Calculated properties

We ran N12 on Hf₄Co₂NiPt (Pm, No. 6) (1 + 1 superlattice) and found that its density of states within about 0.4 eV of the Fermi level is 0.730 states/eV per atom. We ran rev-vdW-DF2 on MoNi₃ (Pm3̄m, No. 221) and found that its density of states within about 0.4 eV of the Fermi level is 1.430 states/eV per atom, its spin polarisation near the Fermi level is 23.73 % and its largest spin moment on one atom is 0.898 μB. We ran r²SCAN on Co₄Rh (I4/m, No. 87) and found that its density of states within about 0.4 eV of the Fermi level is 0.824 states/eV per atom, its spin polarisation near the Fermi level is -65.79 % and its largest spin moment on one atom is 1.983 μB. We ran MS-PBEl on TiNbMoRu4Ag (P4/mmm) (1 + 1 superlattice) and found that its density of states within about 0.4 eV of the Fermi level is 0.502 states/eV per atom. We ran r²SCAN on Fe6RuIr (P-6m2) (1 + 1 superlattice) and found that its density of states within about 0.4 eV of the Fermi level is 1.179 states/eV per atom. We ran r²SCAN on FeCo₂Pt₂Pd₃ (P4/nmm, No. 129) (2 + 2 superlattice) and found that its density of states within about 0.4 eV of the Fermi level is 0.829 states/eV per atom, its spin polarisation near the Fermi level is -40.77 % and its largest spin moment on one atom is 3.232 μB. We ran LDA on Ti₄Ag (I4/mmm, No. 139) and found that its density of states within about 0.4 eV of the Fermi level is 1.225 states/eV per atom. When CoZnGe (Amm2, No. 38) is calculated with r²SCAN, the density of states within about 0.4 eV of the Fermi level is 0.543 states/eV per atom. We ran r²SCAN on La2Pd2Ga4SiGe (Pmm2) (1 + 1 superlattice) and found that its density of states within about 0.4 eV of the Fermi level is 0.256 states/eV per atom. Experimentally, CeAuGe (P63mc) has an ordered moment of 1.1 μB (for Ce, neutron powder diffraction). When CeAuGe (P6₃mc, No. 186) is calculated with GGA-PBEsol, the density of states within about 0.4 eV of the Fermi level is 2.725 states/eV per atom, the spin polarisation near the Fermi level is 67.50 % and the largest spin moment on one atom is 0.805 μB. When ScNiZn (Imma, No. 74) is calculated with MGGAC, the density of states within about 0.4 eV of the Fermi level is 0.700 states/eV per atom. When CaCu₂O₃ (Pmmn, No. 59) is calculated with LDA+U, the density of states within about 0.4 eV of the Fermi level is 0.277 states/eV per atom. When LaAuCuGaSn (Pma2, No. 28) (2 + 2 superlattice) is calculated with GGA-PBEsol (remark: doubtful), the density of states within about 0.4 eV of the Fermi level is 0.431 states/eV per atom. We ran r²SCAN-L on B2 NiMn and found that its density of states within about 0.4 eV of the Fermi level is 0.651 states/eV per atom, its spin polarisation near the Fermi level is -52.59 % and its largest spin moment on one atom is 3.645 μB. When VSeS (P3̄m1, No. 164) (2 + 2 superlattice) is calculated with MS1, the density of states within about 0.4 eV of the Fermi level is 0.625 states/eV per atom. When Ni2GaSnAl (P2/c) (2 + 2 superlattice) is calculated with HSE12s, the density of states within about 0.4 eV of the Fermi level is 0.176 states/eV per atom. We ran r²SCAN+D3(BJ) on AgCu₆In (P6̄m2, No. 187) (remark: doubtful: the k-mesh, or the interpolation on it, may be too coarse) and found that its density of states within about 0.4 eV of the Fermi level is 0.242 states/eV per atom. When Hf₃Zr₃FeSe₂ (P6̄2m, No. 189) (1 + 1 superlattice) is calculated with HSE12, the density of states within about 0.4 eV of the Fermi level is 0.341 states/eV per atom. When TaNbB4 (P6/mmm) (1 + 1 superlattice) is calculated with r²SCAN, the density of states within about 0.4 eV of the Fermi level is 0.316 states/eV per atom, the shear modulus (Hill average) is 211.0 GPa, the Young's modulus (Hill average) is 514.6 GPa, the elastic constant C11 is 617.5 GPa, the elastic constant C13 is 197.1 GPa and the elastic constant C33 is 460.0 GPa. When Ti₂Ge (I4/mcm, No. 140) is calculated with MS2 (remark: doubtful: the average over energy may be far from the value at the Fermi level itself, and can even change the other way), the density of states within about 0.4 eV of the Fermi level is 0.597 states/eV per atom. When BaAu2Ga2 (P4/nmm) is calculated with GGA-PBEsol, the density of states within about 0.4 eV of the Fermi level is 0.542 states/eV per atom. We ran SG4 on ScInTe2 (R3m) and found that its density of states within about 0.4 eV of the Fermi level is 0.247 states/eV per atom. When Ru₃AsP (P3̄m1, No. 164) (2 + 2 superlattice) is calculated with HSE, the density of states within about 0.4 eV of the Fermi level is 0.400 states/eV per atom. When TaNb₂SiGe (Cmmm, No. 65) (2 + 2 superlattice) is calculated with r²SCAN, the density of states within about 0.4 eV of the Fermi level is 0.498 states/eV per atom.